monoclinic Ge1 N4 Sn2 (space group P2₁/m, monoclinic), +1.8% shear deformation between [100] and [010] by DFT (PBEsol) -> theoretical E_g (direct) 0.539 eV
triclinic C2 Cu1 N2 S2 (space group P1̄, triclinic), (010) in-plane biaxial strain of +1% by PBE+D3(BJ) -> atomic volume 17.0 Å^3/atom [experiment: unstrained C2 Cu1 N2 S2 (P-1): volume = 17.25 Å³/atom (300 K, diffraction)]
rhombohedral scandium oxide (Sc₂O₃) (space group R3m, rhombohedral) by SevenNet-0 (machine-learned potential) -> atomic volume 12.6 Å^3/atom [experiment: Sc2O3 (Ia-3): volume = 11.80 Å³/atom (diffraction)]
NiTi2S2Se2 (space group Cm), -2% uniaxial strain along [100] by GFN1-xTB (tight binding) (remark: doubtful: it relaxed to a cell whose proportions differ from the given one's by over 8%) -> theoretical band gap 0.00 eV
Sc2AlN3 (space group I4/mmm), -1.2% biaxial strain in the (110) plane by DFT-LDA -> atomic volume 10.0 Å^3/atom
ScBN2 (space group C2/m), -2.4% biaxial strain in the (001) plane by SevenNet-l3i5 (machine-learned potential) -> total energy per atom referenced to zero strain 16.07 meV per atom, avg. in-plane stress (+ = tension) -10.92 GPa
triclinic Bi1 Na1 O6 V2 (space group P1, triclinic) by r2SCAN meta-GGA -> magnetization M 0.00 μ_B/atom
monoclinic thorium titanate (ThTi₂O₆) (space group C2/c, monoclinic), -0.5% uniaxial strain parallel to [010] by r2SCAN meta-GGA -> directionally averaged hole effective mass (harmonic mean) 2.428 m0, total energy per atom referenced to zero strain 0.172 meV per atom, axial stress under uniaxial loading (tensile positive) -0.900 GPa
PtNiAu2 (space group P2/m) by DFT (PBE) (remark: doubtful) -> electronic density of states near the Fermi level (within about 0.4 eV) 0.951 states/eV per atom, spin polarization around the Fermi energy -39.68 %
orthorhombic C4 Hf3 Ti1 (space group Pmmm, orthorhombic), (001) in-plane biaxial strain of +1% by DFT (PBEsol) -> lattice parameter along the a axis 3.242 Å, b-axis length 4.587 Å, unit-cell parameter c 6.381 Å, density 11.05 g cm⁻³, average nearest-neighbour interatomic distance 2.259 Å, minimum first-shell coordination distance d_min of C 2.237 Å
orthorhombic Cd1 S1 Se1 Zn1 (space group Pmm2, orthorhombic), +1.6% strain along [001], no Poisson relaxation by DFT (PBE) -> lowest ω_opt(Γ) (< 0 if imaginary) 60.85 cm⁻¹
tetragonal O6 Pb2 Ta1 Ti1 (space group P4/mmm, tetragonal), +0.5% uniaxial strain parallel to [100] by DFT (PBE) (remark: doubtful) -> largest atomic spin magnetic moment 0.462 Bohr magnetons
cubic perovskite AlBiO₃ (space group Pm3̄m, cubic), external pressure of 10 GPa by AM05 -> atomic volume 10.1 Å^3/atom
rhombohedral Ir3 Ni1 Si4 (space group R3, rhombohedral) by DFT-LDA -> theoretical band gap 0.00 eV
NbSiC2 (space group P3m1), -0.75% uniaxial strain along [1-100] by CHGNet 0.3.0 (machine-learned potential) -> atomic volume 12.3 Å^3/atom
WMoS4 (space group P-6m2), -3% biaxial strain in the (0001) plane by optB88-vdW -> directionally averaged hole effective mass (harmonic mean) 0.842 m0